At the DFT (r2SCAN) level, tetragonal TiSnS₄ (space group I4̄, No. 82) shows a calculated widest gap near the Fermi level of 1.280 eV and a calculated gap between filled and empty levels of 1.280 eV.
At the HSE06@PBE level, a (112̄0)-oriented surface of WZ indium phosphide (8.4-Å-thick slab) shows a calculated band gap of 2.11 eV. Measurements on InP (P63mc) find a band gap of 1.42 eV (nanostructure, 300 K, photoluminescence).
According to DFT-PBEsol, a (112̄0)-oriented surface of trigonal ordered Mg₀.₅Zn₀.₅Te (space group P3m1, No. 156) (4.4-Å-thick slab) has an ionization potential of 5.84 eV.
According to PBE+D3(BJ), trigonal ordered GaTe₀.₂₅Se₀.₅S₀.₂₅ (space group P3m1, No. 156) has a lattice constant a of 3.818 Å and a lattice constant c of 31.73 Å.
According to r²SCAN+rVV10, a sheet of rhombohedral GeIn₂Te₄ (space group R3̄m, No. 166) (2 monolayers) has a work function of 5.33 eV.
According to PET-OMat-S (machine-learned potential), a (001)-oriented surface of orthorhombic CaMgSi (calcium magnesium silicide) (space group Pnma, No. 62) (16.5-Å-thick slab) has a surface energy of 0.82 J/m².
According to PET-OMat-S (machine-learned potential), a (112̄0)-oriented surface of rhombohedral LaCuNCl (space group R3m, No. 160) (8.0-Å-thick slab) has a surface energy of 0.53 J/m².
At the SevenNet-0 (machine-learned potential) level, a (110)-oriented surface of indium antimonide-I (7.0-Å-thick slab) shows a surface energy of 0.32 J/m².
According to PBE+D3, orthorhombic ordered Cd₀.₂₅Zn₀.₇₅Se₀.₅Te₀.₅ (space group Cmm2, No. 35) has a hole mass (harmonic mean over directions) of 0.189 m_e.
At the DFT (r2SCAN) level, monoclinic W₂MoCrN₄ (space group Cm, No. 8) shows a net moment of 0.31 μB per atom.
At the HSEsol level, a sheet of ScSb₃Te₆ shows an ionization potential of 5.55 eV.
At the DFT (r2SCAN) level, Hf2Ti2NbC2N3 (space group Imm2) shows a density of 9.295 g/cm³, a mean distance to the nearest neighbour of 2.187 Å, a lattice constant a of 3.141 Å, a lattice constant b of 4.437 Å, a lattice constant c of 15.68 Å and a mean distance from N to its 6 nearest neighbours of 2.226 Å.
According to vdW-DF-cx, a sheet of AuScSSe (space group P3m1) (1 layer) (remark: doubtful) has an ionization potential of 5.09 eV.
At the WC level, ZrSc2Ru3P3 (space group Amm2) (remark: doubtful: it includes the strain energy of another functional's geometry) shows an energy of mixing from ScRuP and ZrRuP in the P-62m structure of 5.820 meV/atom.
According to DFT (r2SCAN), a (101̄1)-oriented surface of ilmenite sodium antimonate (space group R3̄, No. 148) (18.0-Å-thick slab) has an electron affinity of 4.41 eV.
According to DFT-PBE, NiAs-type chromium(II) selenide (remark: not the ground state) has a net moment of 1.90 μB per atom.
At the DFT-PBE level, the Hf_Zr⁰ defect (site 2 of 2) in tetragonal ordered Hf₀.₂₅Zr₀.₇₅O₂ (space group I4̄2m, No. 121) (supercell size: 24 atoms, reference: pure elements) (remark: doubtful: it includes the strain energy of another functional's geometry) shows a defect formation energy of -0.31 eV.
At the SevenNet-0 (machine-learned potential) level, cubic ordered Sn₀.₁₂₅Si₀.₃₇₅Ge₀.₅ (space group P4̄3m, No. 215) shows a volume of 23.4 Å³ per atom.
At the PBE0@PBE level, the Vac_S⁰ defect in rhombohedral GaS (gallium(II) sulfide) (space group R3̄m, No. 166) (cell size N_atoms = 28) shows a calculated widest gap near the Fermi level of 2.188 eV and a calculated gap between filled and empty levels of 2.188 eV. Experiment gives GaS (3-layer polytype, R-3m) a band gap of 2.55 eV (film, room-temperature photoluminescence).
According to PET-OMAD-S (machine-learned potential), a (112̄0)-oriented surface of rhombohedral ordered In₀.₆Ga₀.₄P₀.₈As₀.₂ (space group R3m, No. 160) (6.2-Å-thick slab) has a surface energy of 0.69 J/m².
At the DFT-PBEsol level, the Ga_Si defect (next to 2 Al, 2 Si and 8 Ti) in tetragonal Ti₄AlSi₃ (space group I4/mmm, No. 139) (1 in every 12 substituted) shows a density of states within about 0.4 eV of the Fermi level of 0.636 states/eV per atom.
At the RPBE level, orthorhombic ordered In₀.₅Ga₀.₅P₀.₅As₀.₅ (space group I2₁2₁2₁, No. 24) shows a calculated widest gap near the Fermi level of 0.339 eV and a calculated gap between filled and empty levels of 0.339 eV.
According to DFT (r2SCAN), Ba2NbRuO6 (space group Fm-3m) has a bulk modulus of 181 GPa.
At the DFT-PBEsol level, a (110)-oriented surface of tetragonal Fe₂CoNi₂ (space group I4mm, No. 107) (6.9-Å-thick slab) shows a work function of 4.71 eV.